Calculated properties

r2SCAN predicts that Cr₂Nb₂C₃ [C2/m, #12] has a bulk modulus of 229 GPa. r2SCAN+rVV10 gives MgGe₂P₂Cl₂ [R3̄m, #166] a bulk modulus of 31 GPa. PBEsol gives AlFe₃Te₂ [P6₃/mmc, #194] a bulk modulus of 49 GPa. r2SCAN predicts that Ba2Ta5Nb10O32 [P1] has a bulk modulus of 141 GPa. PBEsol gives Nb₄Sc₃C₃N₄ [R3̄m, #166] a bulk modulus of 271 GPa. r2SCAN predicts that Mg2SnGeN4 [Pmn21] has a bulk modulus of 148 GPa. r2SCAN gives Ta5As4 [I4/m] a bulk modulus of 138 GPa. r2SCAN predicts that Hg₂AgPd₅ [P4/mmm, #123] has a bulk modulus of 143 GPa. r2SCAN predicts that GaAsO₄ [I4₁md, #109] has a bulk modulus of 216 GPa. r2SCAN+rVV10 gives Be₄AsTe₃ [I4̄2m, #121] a bulk modulus of 64 GPa. r2SCAN+rVV10 gives YTe₃ [P2₁/m, #11] a bulk modulus of 30 GPa. r2SCAN+U gives NiPtO4 [Cmmm] a bulk modulus of 181 GPa. r2SCAN+rVV10 predicts that PbSe4 [P1] has a bulk modulus of 21 GPa. r2SCAN predicts that Sc₂LiO₃ [Cmmm, #65] has a bulk modulus of 175 GPa. r2SCAN+rVV10 gives GaAlSe3 [Cc] a bulk modulus of 38 GPa. Experimentally, CrN (Fm-3m) has a bulk modulus of 257 GPa (powder, 300 K, synchrotron X-ray diffraction in a large-volume press). r2SCAN gives rocksalt CrN [Fm3̄m, #225] a bulk modulus of 267 GPa.